Calculated properties

[HSE06] rhombohedral CoPtF6 (#148), Ni_Co defect, 1 in 4: calculated widest band gap in the vicinity of the Fermi level = 3.200 eV, calculated highest occupied to lowest unoccupied eigenvalue gap = 3.200 eV, net μ_spin per cell = 11 Bohr magnetons, largest on-site spin moment = 2.773 Bohr magnetons
[EV93] MgZn2WN4 (I-42m), Sb substituting for Mg, 1 in 5: calculated widest band gap in the vicinity of the Fermi level = 1.118 eV, calculated highest occupied to lowest unoccupied eigenvalue gap = 0.499 eV
[LC-ωPBE] orthorhombic Mg2AgF5 (#63), O_F defect (site 3 of 3), 1 in 30 (remark: doubtful): calculated widest band gap in the vicinity of the Fermi level = 7.152 eV
[HSE06] orthorhombic ordered In0.5Al0.5As0.5Sb0.5 (#31), neutral V_In defect, 32-atom cell (remark: doubtful: the run may have ended in a false, metastable or unconverged electronic or spin state): calculated widest band gap in the vicinity of the Fermi level = 0.758 eV, net μ_spin per cell = 0.499 Bohr magnetons, largest on-site spin moment = 0.362 Bohr magnetons
[r²SCAN] tetragonal YNbO4 (I41/a): calculated widest band gap in the vicinity of the Fermi level = 4.361 eV, calculated highest occupied to lowest unoccupied eigenvalue gap = 4.361 eV; vs experiment: YNbO4 (monoclinic fergusonite, C2/c): band gap = 4.55 eV (powder, UV-vis diffuse reflectance)
[LDA] K2SO3 (P-3m1): calculated widest band gap in the vicinity of the Fermi level = 4.851 eV, calculated highest occupied to lowest unoccupied eigenvalue gap = 4.851 eV
[BLYP] monoclinic germanium disulfide (#7), Mo_Ge defect (site 5 of 6), 1 in 12 (remark: doubtful): calculated widest band gap in the vicinity of the Fermi level = 0.626 eV; vs experiment: undoped GeS2 (amorphous): optical gap = 3.07 eV (298 K, Tauc gap)
[r2SCANh] rhombohedral double perovskite Ba2BiTaO6, W_Ba defect, 1 in 6: calculated widest band gap in the vicinity of the Fermi level = 1.743 eV, calculated highest occupied to lowest unoccupied eigenvalue gap = 1.743 eV, net μ_spin per cell = 2 Bohr magnetons, largest on-site spin moment = 1.205 Bohr magnetons; vs experiment: Ba2BiTaO6 (R-3): band gap = 3.2 eV (film, 40 nm, optical absorption)
[HSE06] InAl6Sb7 (R3m), Hg substituting for In, 1 in 4 (remark: doubtful): calculated widest band gap in the vicinity of the Fermi level = 1.064 eV, net μ_spin per cell = 0.000 Bohr magnetons, largest on-site spin moment = 0.000 Bohr magnetons
[HSEsol] stannite Cu2CdSiTe4 (I-42m), Sc substituting for Cd, 1 in 4: calculated widest band gap in the vicinity of the Fermi level = 0.470 eV, calculated highest occupied to lowest unoccupied eigenvalue gap = 0.181 eV, net μ_spin per cell = 1 Bohr magnetons, largest on-site spin moment = 0.590 Bohr magnetons
[r²SCAN] trigonal YSc4InN6 (#156), Zr_Sc defect (site 3 of 4), 1 in 12: calculated widest band gap in the vicinity of the Fermi level = 0.702 eV, calculated highest occupied to lowest unoccupied eigenvalue gap = 0.000 eV
[HSE06] monoclinic K2CaSn2S4 (#12): calculated widest band gap in the vicinity of the Fermi level = 1.675 eV, calculated highest occupied to lowest unoccupied eigenvalue gap = 1.675 eV
[r2SCAN+rVV10] monoclinic ZnBi2O4 (#12): calculated widest band gap in the vicinity of the Fermi level = 2.165 eV, calculated highest occupied to lowest unoccupied eigenvalue gap = 2.165 eV
[HSE06] Ta2RuNiSi2 (R3m), neutral Ta vacancy (next to 1 Ni and 3 Ru), 24-atom cell: calculated widest band gap in the vicinity of the Fermi level = 0.305 eV, calculated highest occupied to lowest unoccupied eigenvalue gap = 0.189 eV, net μ_spin per cell = 1 Bohr magnetons, largest on-site spin moment = 0.238 Bohr magnetons
[HSE06] tetragonal LiCa2NSe (#123), neutral Li_Ca defect, 40-atom cell: calculated widest band gap in the vicinity of the Fermi level = 1.899 eV, calculated highest occupied to lowest unoccupied eigenvalue gap = 0.000 eV
[r²SCAN] KMnF3 (Pnma), O substituting for F (3-fold site), 4.17% O (remark: not the ground state): calculated widest band gap in the vicinity of the Fermi level = 1.690 eV, calculated highest occupied to lowest unoccupied eigenvalue gap = 0.105 eV
[HISS] cubic perovskite potassium tantalate, P_O defect, 1 in 24 (remark: doubtful): calculated widest band gap in the vicinity of the Fermi level = 1.526 eV; vs experiment: undoped KTaO3 (perovskite, Pm-3m): band gap = 3.5 eV
[DD-RSH-CAM] hexagonal La2O3 (P-3m1): calculated widest band gap in the vicinity of the Fermi level = 6.239 eV, calculated highest occupied to lowest unoccupied eigenvalue gap = 6.239 eV; vs experiment: band gap = 6.0 eV (indirect, approximate)
[r²SCAN] LiNbCl6 (R-3): calculated widest band gap in the vicinity of the Fermi level = 2.444 eV, calculated highest occupied to lowest unoccupied eigenvalue gap = 2.444 eV
[r²SCAN] alpha-cristobalite germanium dioxide, Pt_Ge defect, 1 in 8: calculated widest band gap in the vicinity of the Fermi level = 1.943 eV, calculated highest occupied to lowest unoccupied eigenvalue gap = 0.602 eV; vs experiment: undoped GeO2 (rutile, P42/mnm): band gap = 4.68 eV (10 K, optical absorption)
[HSE06] Ca4IrO6 (R-3c): calculated widest band gap in the vicinity of the Fermi level = 2.595 eV, largest on-site spin moment = 0.691 Bohr magnetons; vs experiment: ordered moment = 0.42 μB (for Ir, 4 K, neutron powder diffraction)
[HSE06] trigonal Al6P2AsSb3 (#156), neutral P_As defect, 48-atom cell: calculated widest band gap in the vicinity of the Fermi level = 0.867 eV, calculated highest occupied to lowest unoccupied eigenvalue gap = 0.867 eV
[ωB97X] rhombohedral KNbO3 (R3m): calculated widest band gap in the vicinity of the Fermi level = 8.671 eV, calculated highest occupied to lowest unoccupied eigenvalue gap = 8.671 eV
[HSE06] cubic Ca6ZrSe8 (#225), neutral V_Ca defect, 30-atom cell: calculated widest band gap in the vicinity of the Fermi level = 2.361 eV, calculated highest occupied to lowest unoccupied eigenvalue gap = 0.000 eV
[LDA] triclinic Ca2Zn2P3 (#2): calculated widest band gap in the vicinity of the Fermi level = 0.240 eV, calculated highest occupied to lowest unoccupied eigenvalue gap = 0.240 eV
[vdW-DF3-opt1] Be3ZnS2Se2 (Cmm2): calculated widest band gap in the vicinity of the Fermi level = 2.435 eV, calculated highest occupied to lowest unoccupied eigenvalue gap = 2.435 eV
[MN15] orthorhombic ordered AlP0.875As0.125 (#38), Hg_Al defect (site 6 of 6), 1 in 16: calculated widest band gap in the vicinity of the Fermi level = 1.323 eV, calculated highest occupied to lowest unoccupied eigenvalue gap = 0.000 eV, largest on-site spin moment = 0.114 Bohr magnetons
[HSE06] monoclinic Tl3ClBr2 (#12): calculated widest band gap in the vicinity of the Fermi level = 3.074 eV, calculated highest occupied to lowest unoccupied eigenvalue gap = 3.074 eV
[MS0] rhombohedral RbMg4Sb3 (#166): calculated widest band gap in the vicinity of the Fermi level = 0.920 eV, calculated highest occupied to lowest unoccupied eigenvalue gap = 0.920 eV
[HSE06] α-lanthanum metaborate, S_O defect (site 1 of 3), 1 in 36: calculated widest band gap in the vicinity of the Fermi level = 5.863 eV, calculated highest occupied to lowest unoccupied eigenvalue gap = 5.863 eV
[LDA] rhombohedral Ga7P6As (#160), neutral Cu_i defect, 42-atom cell: calculated widest band gap in the vicinity of the Fermi level = 0.635 eV, calculated highest occupied to lowest unoccupied eigenvalue gap = 0.000 eV
[PBE0] trigonal ordered In0.25Ga0.75Te0.5Se0.5 (#156): calculated widest band gap in the vicinity of the Fermi level = 1.439 eV, calculated highest occupied to lowest unoccupied eigenvalue gap = 1.439 eV